Heusler DyAu2In: calculated and measured properties

Volume: calculated: SevenNet-l3i5 (machine-learned potential) 21.47 Å³/atom; GGA-PBEsol 20.51 Å³/atom; GGA-PBE 21.42 Å³/atom; r²SCAN 20.82 Å³/atom | lab: 20.40 Å³/atom (diffraction)
Lattice constant a: calculated: GGA-PBEsol 6.897 Å | lab: 6.885 Å (Heusler type, 298 K, cubic cell doubled relative to CsCl cell)